Computed values

Ta2Se5 (space group Pmmn) by optB86b-vdW => computed lowest direct bandgap 0.823 eV
CaFeIrGe2 (space group F222), I-4m2 order by EV93 => average DOS within approximately ±0.4 eV of the Fermi level 0.749 states/eV per atom, degree of spin polarisation around EF -38.82 %, largest local magnetic moment (spin contribution) 1.938 Bohr magnetons
Sc4AsTeSeS (space group P2/m, no. 10) by PET-OMAD-S (machine-learned potential) => minimum optical phonon frequency ω_min at the Γ point (imaginary modes negative) 84.21 1/cm
MoCo2Ni (space group P4/mmm, no. 123) by MS1 => average volume per atom 11 Å³ per atom
Mg4S2I3Br (space group Cm, no. 8), on the lattice of Mg4Se2I3Br by EV93 (remark: doubtful) => CBM effective mass 0.49 m_0
TaRuFeAl (space group F-43m, no. 216) by PBEsol+DMFT => maximum PM-phase persistent d-shell moment 0.054 Bohr magnetons, max. instantaneous d moment 1.643 Bohr magnetons
SrCaIrGaO6 (space group Cm, no. 8) by rMS-RPBEl => net spin moment 0.2 μB/atom
MgCoSn (space group P4/nmm) by r²SCAN => net spin moment 0.2 μB/atom
Ni4In5 (space group I4/mmm, no. 139) by HSE => average DOS within approximately ±0.2 eV of the Fermi level 0.320 states/eV per atom
MgPb3S4 (space group C2/m) by rSCAN => mh* (harmonic average over directions) 0.245 m_0
3C-SiC by QSGW => computed lowest direct bandgap 6.171 eV [experimental value: smallest direct gap 5.8 eV (3C, X5v-X1c critical point transition, assigned with band calculation, reflectivity)]
Pb2SnS3 (space group Pmmn, no. 59), +1% biaxial strain in the (001) plane by PET-OMAD-S (machine-learned potential) => average volume per atom 26 Å³ per atom
Rh6CoPt (space group Cmmm) by HSE => net spin moment 0.6 μB/atom
TaNb2W4Ti (space group R-3m, no. 166) by r²SCAN => C33 316.1 GPa, C44 86.80 GPa, νH 0.358, aggregate compressional wave velocity VP 4.798 km/s, transverse sound velocity vt of the polycrystalline aggregate 2.259 km/s, θD from elastic constants 296.8 K
SrPtF6 (space group Fm-3m), +4.5% biaxial strain in the (001) plane by GGA-PBEsol => average volume per atom 22 Å³ per atom
AuIn3P2Te2 (space group P-4m2, no. 115) by r²SCAN (remark: without LO-TO splitting) => highest phonon wavenumber at q = 0 (without LO–TO splitting) 302 1/cm
C4Cl3CoO4Sn (space group R3, no. 146) by HSE06+D3 => computed VBM–CBM gap 4.5 eV
HfZrIr6B (space group F-43m), +3% biaxial strain in the (001) plane, other dimensions held by r²SCAN => average DOS within approximately ±0.2 eV of the Fermi level 0.408 states/eV per atom, energy relative to the unstrained structure 51.51 meV atom⁻¹, direction-averaged in-plane stress σip (positive for tension) 17.43 GPa
FePd4Zn (space group P4/mmm, no. 123) by r²SCAN (remark: not the ground state) => net spin moment 0.0 μB/atom
Ac2NOCl (space group P3m1) by SG4 => θD from elastic constants 227.0 K
SiGe (space group P-4m2, no. 115), +0.5% biaxial strain in the (100) plane by r²SCAN => onset energy of strong light absorption (abs. coeff. 10/μm) 2.191 eV, reflectance (589 nm) 42.98 %, n(589 nm) 4.792, extinction coefficient κ (λ = 589 nm) 0.271, n(193 nm) 0.951, extinction coefficient κ (λ = 193 nm) 2.757
η-TiNi3 (space group P63/mmc, no. 194) by r²SCAN => formation energy from the elements -0.5 eV/atom [experimental value: formation enthalpy -168.8 kJ/mol (298 K, direct synthesis calorimetry)]
NaAg2AlF6 (space group Fm-3m, no. 225), at 1.5 GPa by HSE => lattice parameter a 7.942 Å, calculated density 5.034 g/cc, nearest-neighbor distance averaged over all atoms 2.040 Å, minimum first-shell distance around F 1.800 Å, distance from fluorine to the furthest atom in its first coordination sphere 1.800 Å, volume change -2.170 %
Ca3Ga2O6 (space group I4/mmm, no. 139), +2% uniaxial strain along [100] by GGA-PBEsol => onset energy of strong light absorption (abs. coeff. 10/μm) 4.387 eV, reflectance (589 nm) 13.38 %, n(589 nm) 2.153, extinction coefficient κ (λ = 589 nm) 0.000, n(193 nm) 2.625, extinction coefficient κ (λ = 193 nm) 0.839